First-principles data

GGA-PBEsol predicts that CsCl-type AgMg has a cell volume per atom of 17.7 Å³/atom. In the lab, it shows a volume of 16.85 Å³/atom (diffraction).
PET-OMAD-S (machine-learned potential) gives MgAg2Sc (space group #225) a ΔE_f of -0.29 eV per atom.
DFT-LDA gives GaAl2N3 (space group #164) (remark: doubtful) a harmonic mean of the directional hole effective masses of 1.358 mₑ.
GFN1-xTB (tight binding) predicts that silicon carbide (SiC) (space group #194) has a cell volume per atom of 9.6 Å³/atom. Experiment gives SiC (R3m) a volume of 10.33 Å³/atom (diffraction).
GGA-PBEsol predicts that HfTa2C3 (space group #139) (constrained to the Ta2NbC3 lattice) has a density of electronic states g(E) within roughly 0.2 eV on either side of the Fermi level of 0.275 states/eV per atom, a directionally averaged bare plasma frequency of 6.902 eV, a Drude ħω_p (ab-plane component) of 6.790 eV, a c-axis Drude plasma frequency of 7.119 eV, a product of resistivity and electron mean free path, averaged over directions of 8.998 10⁻¹⁶ Ω m² and a basal-plane resistivity scaling figure of merit (ρ_0λ) of 9.195 10⁻¹⁶ Ω m².
r²SCAN predicts that ordered In0.5Al0.5N (space group #156) ((0001) biaxial strain, ε = +0.8%) has an energy relative to the unstrained structure of 1.638 meV per atom and a direction-averaged in-plane stress σ_ip (positive for tension) of 2.584 GPa.
r²SCAN predicts that double perovskite cesium sodium bismuth chloride has a lattice constant a of 10.86 Å, a D_calc of 3.684 g/cm^3 and a ⟨d_NN⟩ of 2.932 Å. Measurements on it find a = 10.839 Å (cubic double perovskite, single crystal, 300 K, X-ray diffraction).
GGA-PBEsol gives HfMoN (space group P3m1) a cell volume per atom of 13.5 Å³/atom.
HSE06@PBE gives rocksalt lithium chloride (space group #225) ((110) biaxial strain, ε = +3%) a calculated minimum direct band gap of 7.354 eV. Experimentally, unstrained LiCl (Fm-3m) has a band gap of 9.4 eV.
PET-OMat-S (machine-learned potential) predicts that KYS2 (space group R-3m) has an orientation-averaged phonon thermal conductivity at 300 K of 4.239 W/(m·K), a phonon thermal conductivity perpendicular to the c-axis at 300 K of 5.137 W/(m·K), a lattice thermal conductivity in the c direction at 300 K of 2.442 W/(m·K) and a mean phonon thermal conductivity κ_ph at 300 K, excluding phonon-isotope scattering of 4.268 W/(m·K).
GGA-PBEsol gives fluorite cadmium fluoride (space group #225) (6 GPa) (remark: without LO-TO splitting) a highest phonon wavenumber at q = 0 (without LO–TO splitting) of 332 cm^-1. When CdF2 (Fm-3m) at ambient pressure is measured, the highest zone-centre phonon is 315 cm⁻¹ (300 K, Raman scattering).
PET-OMAD-S (machine-learned potential) predicts that AlMoWTi (space group #216) has a cell volume per atom of 15.3 Å³/atom.
PET-OMAD-S (machine-learned potential) predicts that AgCu3O2 (space group #166) has a cell volume per atom of 13.7 Å³/atom.
r²SCAN gives AlMoTaTi (space group #99) (remark: without LO-TO splitting) a highest phonon wavenumber at q = 0 (without LO–TO splitting) of 315 cm^-1.
GFN1-xTB (tight binding) predicts that ordered In0.5Ga0.5N (space group #115) ((110) biaxial strain, ε = -1%) has a cell volume per atom of 14.7 Å³/atom.
DFT-LDA gives cubic indium phosphide (space group #216) ([111] axis strained uniaxially by +2%) an energy relative to the unstrained structure of 3.214 meV per atom and a longitudinal stress in uniaxial tension (+) or compression (−) of 2.285 GPa.